Simulation summary

PBEsol predicts that Zn2SSe [P-4m2] has an atomic volume of 20.7 A^3/atom.
r2SCAN predicts that orthorhombic Cd1 Pb3 S4 [Pmmm] has an atomic volume of 25.1 A^3/atom.
LDA gives Hg3S2Se [P3m1] an atomic volume of 25.8 A^3/atom.
PBE gives orthorhombic Au4 P4 Pb1 Sn1 [Amm2] an atomic volume of 21.4 A^3/atom.
PBE gives hexagonal C6 Fe19 Lu5 [P6/mmm] an atomic volume of 11.8 A^3/atom.
PBEsol gives Ti3NbCo8 [R3m] an atomic volume of 11.8 A^3/atom.
PBE predicts that rhombohedral Co3 Fe2 Pt3 [R3m] has an atomic volume of 13.3 A^3/atom.
r2SCAN predicts that trigonal Mg2 Pb1 Se3 [P3̄m1] has an atomic volume of 23.4 A^3/atom.
PBEsol gives trigonal C5 Si3 Ti2 [P3m1] (at 10 GPa) an atomic volume of 10.8 A^3/atom.
PBEsol gives tetragonal Nb1 O4 Ti1 [I4̄m2] (at 5 GPa) an atomic volume of 11.6 A^3/atom.
PET-OMat-S (machine-learned potential) gives RhCu3 [Cmme] (at 6 GPa) an atomic volume of 12.3 A^3/atom.
r2SCAN predicts that TiSiN2O [P21] has an atomic volume of 14.1 A^3/atom.
PBE predicts that hexagonal Al1 Fe6 Lu3 Ni2 [P6₃/mmc] has an atomic volume of 14.7 A^3/atom.
PET-MAD-S 1.6 (machine-learned potential) predicts that bcc Ag has an atomic volume of 17.6 A^3/atom. In experiments on Ag (Fm-3m), the volume is 17.05 Å³/atom (293 K, diffraction).
r2SCAN predicts that orthorhombic Ge2 Nb1 Si6 Ti2 Zr1 [C222] (-1.6% biaxial strain in the (010) plane) has an atomic volume of 14.8 A^3/atom.
r2SCAN gives orthorhombic Mo1 Nb1 [Cmm2] (-1.5% biaxial strain in the (001) plane) an atomic volume of 16.5 A^3/atom.
LDA gives w-BN [P63mc] an atomic volume of 5.8 A^3/atom. Experimentally, BN (F-43m) has a volume of 5.91 Å³/atom (diffraction).
r2SCAN predicts that tetragonal Ba1 O2 Sn1 [P4mm] (-1.5% biaxial strain in the (001) plane) has an atomic volume of 18.7 A^3/atom.
PBE+D3(BJ) predicts that hexagonal close-packed Mg has an atomic volume of 21.6 A^3/atom. Experimentally, it has a volume of 23.79 Å³/atom (diffraction).
LDA predicts that trigonal Al2 Ga1 In1 O6 [P3̄m1] has an atomic volume of 10.0 A^3/atom.
PET-OMAD-S (machine-learned potential) gives rhombohedral ordered Sn₀.₁₂₅Si₀.₈₇₅ [R3m] (-2% biaxial strain in the (0001) plane) an atomic volume of 21.0 A^3/atom.
SevenNet-l3i5 (machine-learned potential) predicts that rock-salt SnTe [Fm3̄m] has an atomic volume of 33.0 A^3/atom. As measured, it has a volume of 31.11 Å³/atom (diffraction).
RPBE predicts that SnSiO4 [F-43m] has an atomic volume of 23.3 A^3/atom.
AM05 gives antifluorite Mg₂Sn [Fm3̄m] an atomic volume of 25.9 A^3/atom. In the lab, Mg2Sn (Fm-3m) shows a volume of 25.73 Å³/atom (diffraction).